| compound | space group | system | experiment | theory | remark | result |
|---|---|---|---|---|---|---|
| BaAg2SiSe4 | I222 | gap: HSE06, wavelength: 589, thickness: 500 | - | r2SCAN+rVV10 with independent particles and HSE06's gap, where absorption reaches 1 per μm | by direct transitions alone, 1.36 eV above the indirect gap | threshold energy hν for an absorption coefficient of 1 per micron 2.58 eV |
| sodium iron oxide (Na3Fe5O8) | P-4 | - | - | r2SCAN+U | - | cell volume per atom 12.9 Å^3/atom |
| uranium oxide (U2O5) | Cm | - | - | r2SCAN+U | - | max. atomic moment 1.63 Bohr magnetons; net magnetization 0.19 T; ferromagnetic stabilization energy relative to the lowest competing magnetic order -2 meV per magnetic atom |
| CsCl-type LiPb | - | - | volume 21.84 Å³/atom (diffraction) | DFT-r2SCAN | - | cell volume per atom 22.2 Å^3/atom |
| CsCuWSe4 | Pma2 | - | - | r2SCAN+rVV10 | - | ΔEf -0.65 eV/atom |
| KNa5Bi2 | I41/amd | - | - | r2SCAN+rVV10 | - | cell volume per atom 28.5 Å^3/atom |
| La2AuTl | Amm2 | - | - | DFT-r2SCAN | - | ΔEf -0.66 eV/atom |
| MgSeO3 | Pnma | - | - | DFT-r2SCAN | - | net magnetic moment μ 0.00 μB/atom |